crystal	space group	system	functional	remark	result	experiment
trippkeite CuAs2O4	-	-	DFT-LDA	from a calculation that gave no moduli	elastic constant C11 39.8 GPa; elastic constant C12 37.8 GPa; elastic constant C13 22.8 GPa; elastic constant C33 149 GPa; elastic constant C44 0.0 GPa; elastic constant C66 28.1 GPa	-
beta-YF3	-	-	r2SCAN+D4	-	volume 11.9 Å³/atom	volume 11.95 Å³/atom (diffraction)
KNbO3	Pm-3m	-	BLYP	-	formation energy -2.65 eV/atom	KNbO3 (orthorhombic perovskite, Amm2): formation enthalpy -1336 kJ/mol (powder, 298 K, oxide melt solution calorimetry with thermochemical cycle)
pyrite-type MnSe2	-	-	r2SCANh	in its own antiferromagnetic order	magnetic moment 0.00 μB/atom	MnSe2 (P-3m1): saturation moment per atom 1.3 μB (monolayer, film, approximate, MBE-grown on GaSe-seeded GaAs)
Li2O	Fm-3m	-	HSE06 hybrid DFT	-	lattice constant a 4.567 Å	a = 4.62 Å (fluorite, X-ray diffraction)
theta-CuAl2	I4/mcm	-	HSE06 hybrid DFT	-	elastic constant C33 210 GPa; elastic constant C44 12.7 GPa; elastic constant C66 55.8 GPa	-
AlBr3	P2_1/c	-	revPBE+D3	-	lattice constant a 7.429 Å; lattice constant b 6.895 Å; lattice constant c 10.018 Å; cell angle β 96.68 degrees	-
Ba2SmInTe5	Cmc2_1	-	revTPSS	-	lattice constant a 4.585 Å; lattice constant b 20.360 Å; lattice constant c 14.110 Å	a = 4.535, b = 20.151, c = 14.086 Å (153 K, diffraction, on the paper's own axes)
Ca3Cr2Si3O12	Ia-3d	-	LAK	-	spin moment of Cr 2.47 μB	-
Na2Ti3O7	P2_1/m	-	PBEsol, harmonic, on the crystal relaxed again in that	-	highest phonon at Γ with LO-TO splitting 934 cm⁻¹	-
CdI2-type TiCl2	P-3m1	-	HSE06 hybrid DFT	-	formation energy -1.83 eV/atom	formation enthalpy -515.7 kJ/mol, or -1.782 eV/atom (298 K)
Fe2(SeO3)3	P63/m	-	vdW-DF-cx	-	calculated band gap 1.09 eV	-
δ-AlO(OH)	Pmn2_1	-	rev-vdW-DF2	-	bulk modulus 167 GPa	bulk modulus 152 GPa (powder, static compression)
RbPSe6	Pca2_1	-	BLYP	it relaxed far from the starting structure	formation energy -0.34 eV/atom	-
orthorhombic alpha-CuSCN	-	-	HSE06+D3	-	lattice constant a 6.585 Å; lattice constant b 10.958 Å; lattice constant c 7.139 Å	a = 6.662, b = 10.994, c = 7.224 Å (diffraction, on the paper's own axes)
ZnSb2O6	P42/mnm	on the r2SCAN structure	G₀W₀@r2SCAN	-	calculated least direct gap 3.24 eV	optical gap 3.38 eV (the weak onset of a forbidden direct transition, at an unstated temperature, from a Tauc plot, on a single crystal)